Simulation summary

NiAs-type MgS (P63/mmc)
functional: r2SCAN+rVV10
electron band mass: 0.44 m_0

Na₅(HPO₄)(PO₄) (Pmn2₁)
functional: r²SCAN
remark: without LO-TO splitting
highest phonon wavenumber at q = 0 (without LO–TO splitting): 3458 cm^-1

Mg₂RuH₄ (Cmcm)
functional: r2SCAN+rVV10
average volume per atom: 9.9 Å3/atom
experiment: volume 10.00 Å³/atom (diffraction)

Ta₄RuP (P4/mcc)
functional: anisotropic Eliashberg theory in PBEsol
anisotropic Eliashberg Tc: 15.7 K

Co2NiBe5 (I4/mmm)
functional: r²SCAN
E_form: -0.27 eV/atom

Bi2Sn2S5 (P-3m1)
functional: HSE06
calculated band gap Eg: 0.74 eV

CsAgSnF₆ (P312)
functional: r2SCAN with independent particles and HSE06's gap, where absorption reaches 1 per μm
remark: 1.13 eV above the gap
optical absorption edge taken at α = 1 μm⁻¹: 5.77 eV

CuGaBr4 (P-42c)
functional: DD-r2SCANH with spin-orbit coupling
excess of the smallest direct bandgap over the fundamental bandgap at the DD-r2SCANH level: 0.00 eV

PrNi₅ (P6/mmm)
functional: r²SCAN
volumetric mass density: 8.70 g/cc
energy above the convex hull of competing phases: -35 meV/atom
D(EF): 0.72 per eV per atom
experiment: density 8.55 g/cm³ (CaCu5 type, X-ray density from lattice constants)

Ta₂W (I4/mmm)
functional: r2SCAN, for the best-conducting or the mean polarisation
first plasmon energy Ep (best-conducting or mean polarisation): 23.48 eV

LiGeSb (F4̄3m)
functional: LDA
total magnetic moment per atom: 0.00 μB per atom

HfMo₂ (Fd3̄m)
functional: r²SCAN
E_form: -0.17 eV/atom
experiment: formation enthalpy -19.2 kJ/mol (powder, high-temperature direct synthesis calorimetry)

Cs2PtP2 (Cmcm)
functional: r²SCAN
high-frequency relative permittivity: 6.84

NaSCN (Pnma)
functional: r²SCAN
remark: without LO-TO splitting
highest phonon wavenumber at q = 0 (without LO–TO splitting): 2112 cm^-1

Y₂MgH₂ (I4/mmm)
functional: r²SCAN
volumetric mass density: 3.73 g/cc
energy above the convex hull of competing phases: 4 meV/atom
atomization energy per atom: 3.45 eV/atom
D(EF): 0.37 per eV per atom

ilmenite AgSbO3 (R-3)
functional: r²SCAN
high-frequency relative permittivity: 4.42
wavenumber of the softest optical phonon: 73 cm^-1
highest Γ-point phonon frequency including LO–TO splitting: 653 cm^-1
in-phase vibration frequency of Ag and its periodic replicas: 85 cm^-1

Cs3SbS4 (R3m)
functional: r2SCAN+rVV10
average volume per atom: 34.6 Å3/atom
experiment: Cs3SbS4 (Pnma): volume 36.21 Å³/atom (298 K, diffraction)

Cs2SeCl6 (Fm-3m)
functional: an independent-particle absorption spectrum (r2SCAN+rVV10, shifted to HSE06's gap)
optical birefringence at 589 nm: 0.000
refractive index at a wavelength of 589 nm: 2.18
calculated absorption onset offset E_onset − Eg: 0.22 eV

BaHfAs2 (P63/mmc)
functional: r2SCAN+rVV10
volumetric mass density: 7.43 g/cc
energy above the convex hull of competing phases: -36 meV/atom
atomization energy per atom: 5.05 eV/atom
D(EF): 0.15 per eV per atom

K₃Lu(BO₃)₂ (Pnma)
functional: r2SCAN, Reuss's bound at 300 K
BR (300 K, r2SCAN): 59.4 GPa

AgInSiTe₄ (Cmcm)
functional: r2SCAN+rVV10
total magnetic moment per atom: 0.00 μB per atom

K₂Pb₂O₃ (R32)
functional: a calculation of effective masses (r2SCAN on HSE06's structure, without spin-orbit coupling)
hole effective mass in the lightest direction: 0.39 m_0
hole effective mass in the heaviest direction: 0.85 m_0
splitting between the top two valence bands at the VBM: 1.37 eV
minimum energy separation to the next conduction band for states near the CBM: 0.00 eV
closest approach in energy of the top valence band to the next lower band around the VBM: 1.28 eV

TlC₄N₃ (P1̄)
functional: r²SCAN
remark: without LO-TO splitting
highest phonon wavenumber at q = 0 (without LO–TO splitting): 2274 cm^-1

Tl₂PtCl₆ (Fm3̄m)
functional: HSE06
calculated smallest valence-to-conduction band separation at the same k-point: 2.59 eV

TlSe3Cl (P2/c)
functional: r2SCAN+rVV10
E_form: -0.44 eV/atom

Y₂NiSb₂ (P4̄m2)
functional: r2SCAN+rVV10
total magnetic moment per atom: 0.00 μB per atom

BaTh₂Se₄S₂ (Immm)
functional: r2SCAN+rVV10, for the best-conducting or the mean polarisation
first plasmon energy Ep (best-conducting or mean polarisation): 10.78 eV

Ge2Te3I4 (C2/m)
functional: HSE06
calculated band gap Eg: 1.35 eV

MgRh6P4 (P-6m2)
functional: time-dependent LDA
energy loss at the strongest EEL peak by time-dependent density functional theory: 23.7 eV

AlAsO₄ (I4₁md)
functional: r²SCAN
volumetric mass density: 5.12 g/cc
energy above the convex hull of competing phases: 22 meV/atom
atomization energy per atom: 5.12 eV/atom
experiment: AlAsO4 (alarsite, P3121): density 3.32 g/cm³

tetragonal BaCN₂
functional: r²SCAN
volumetric mass density: 4.51 g/cc
energy above the convex hull of competing phases: -438 meV/atom
atomization energy per atom: 5.75 eV/atom
experiment: BaCN2 (orthorhombic, Pn21a or Pnma): density 3.11 g/cm³ (single crystal, X-ray density, X-ray diffraction)

TlPb₂Nb₃O₁₀ (P3m1)
functional: r²SCAN
volumetric mass density: 7.67 g/cc
energy above the convex hull of competing phases: 17 meV/atom
atomization energy per atom: 5.81 eV/atom